First-principles data

tetragonal CeCu₂Ge₂ (cerium copper germanide) (I4/mmm, no. 139); DFT-PBEsol; V/N: 16.9 Å^3/atom
tetragonal NbAs (niobium arsenide) (I4₁md, no. 109); PET-OMAD-S (machine-learned potential); V/N: 17.2 Å^3/atom; vs measured: volume 17.39 Å³/atom (diffraction)
trigonal ordered In₀.₅Ga₀.₅P (P3m1, no. 156); MACE-MPA-0 (machine-learned potential); V/N: 23.7 Å^3/atom
trigonal Sc₂GaN₃ (scandium gallium nitride) (P3̄m1, no. 164); PET-MAD-S 1.6 (machine-learned potential); V/N: 10.6 Å^3/atom
rhombohedral Sc₂O₃ (scandium oxide) (R3̄c, no. 167); DFT-PBE; V/N: 11.9 Å^3/atom; vs measured: Sc2O3 (Ia-3): volume 11.92 Å³/atom (diffraction)
MgZnTe2 (R3m); MACE-MPA-0 (machine-learned potential); V/N: 32.2 Å^3/atom
rhombohedral ScIn₃O₆ (scandium indium oxide) (R3, no. 146); DFT-PBE; V/N: 13.1 Å^3/atom
orthorhombic Ga₃PAs₂ (Imm2, no. 44); PET-OMat-S (machine-learned potential); V/N: 22.8 Å^3/atom
A15 Nb₃Al (Pm3̄n, no. 223); DFT-PBEsol; V/N: 17.0 Å^3/atom
triclinic TaNb₂VO₈ (tantalum niobium vanadium oxide) (P1̄, no. 2); DFT-PBE; V/N: 11.7 Å^3/atom
BaFe2Al9 (P6/mmm); PET-OMat-S (machine-learned potential); V/N: 18.4 Å^3/atom
triclinic Li₈SnWO₈ (lithium tin tungsten oxide) (P1̄, no. 2); MACE-MPA-0 (machine-learned potential); V/N: 11.6 Å^3/atom
orthorhombic KY₂CuS₄ (potassium yttrium copper sulfide) (Cmcm, no. 63); r2SCAN+D3(BJ)-ATM; V/N: 22.4 Å^3/atom; vs measured: volume 22.50 Å³/atom (diffraction)
cubic Cd₃PbSe₄ (cadmium lead selenide) (Pm3̄m, no. 221); PET-OMAD-S (machine-learned potential); V/N: 23.8 Å^3/atom
KSn2AsBr2 (P-6m2); DFT-PBEsol; V/N: 30.1 Å^3/atom
trigonal Ru₃Al₂Si (ruthenium aluminum silicide) (P3̄m1, no. 164); PET-OMAD-S (machine-learned potential); V/N: 12.8 Å^3/atom
monoclinic ordered Hg₀.₄Zn₀.₆S₀.₆Se₀.₄ (Cm, no. 8); Stillinger-Weber (force field); V/N: 22.9 Å^3/atom
orthorhombic ordered Sn₀.₅Si₀.₅O₂ (Cmmm, no. 65); DFT-PBE; V/N: 10.2 Å^3/atom
WMo5 (P4/mmm); EAM (force field); V/N: 15.7 Å^3/atom
monoclinic ordered BiTa₀.₅Nb₀.₅O₄ (Pm, no. 6); DFT-PBEsol; V/N: 13.9 Å^3/atom
B2 LiMg; DFT-PBE; V/N: 20.2 Å^3/atom
tetragonal ThCl₄ (thorium chloride) (I4₁/amd, no. 141); DFT-PBEsol; V/N: 26.8 Å^3/atom; vs measured: volume 26.88 Å³/atom (diffraction)
orthorhombic ordered Al₀.₅Ga₀.₅N (Pmn2₁, no. 31); DFT-PBE; V/N: 11.2 Å^3/atom
RuCoIrNiSi8 (P2/m); PET-OMat-S (machine-learned potential); V/N: 14.3 Å^3/atom